First-principles data

We ran r²SCAN on Sc<sub>5</sub>Re<sub>2</sub>C<sub>7</sub> (space group Cmmm, no. 65) and found that its cell volume per atom is 12.2 Å³/atom.
We ran r²SCAN on MgNi<sub>2</sub>O<sub>4</sub> (space group I4<sub>1</sub>/amd, no. 141) and found that its theoretical band gap is 0.00 eV.
When Rh<sub>31</sub>Zn (space group Pm-3m, no. 221) is calculated with r²SCAN, the formation energy from the elements is -0.02 eV atom⁻¹.
We ran r2SCAN, with faces that a learned potential relaxed and DFT didn't on KSnO(AsO<sub>4</sub>) (space group Pna2<sub>1</sub>, no. 33) and found that its 5 nm particle formation energy from slabs optimized with a machine learning potential rather than DFT is -1.645 eV atom⁻¹.
In the lab, Pt2Si (I4/mmm) shows a formation enthalpy of -190 kJ/mol (298.15 K, calorimetry). We ran LDA on tetragonal Pt<sub>2</sub>Si and found that its formation energy from the elements is -0.76 eV atom⁻¹.
As measured, HgTe (F-43m) has a density of 8.12 g/cm³ (zincblende, 300 K) and a cohesive energy of 71.7 kcal/mol. When zinc-blende HgTe is calculated with r2SCAN+rVV10, the density is 7.84 g/cm³, the energy relative to the most stable decomposition products is -157 meV per atom, the cohesive energy (E<sub>coh</sub>) is 1.78 eV atom⁻¹ and the DOS at E<sub>F</sub> is 0.00 per eV per atom.
When Fe<sub>4</sub>AlSi<sub>3</sub> (space group R3, no. 146) is calculated with r²SCAN, the net magnetic moment μ is 0.68 μB per atom.
We ran r2SCAN+rVV10 on MgBr2 (space group P-3m1) and found that its cell volume per atom is 26.5 Å³/atom.